First-principles data

Within DFT-PBE, an isolated sheet of 1T-Te₂Ti [#164] (4 layers thick) is found to have an E_vac − E_F of 4.81 eV. Experiment gives Te2Ti (1T-CdI2 type, P-3m1) a work function of 5.5 eV ((001) face, very-low-energy electron diffraction).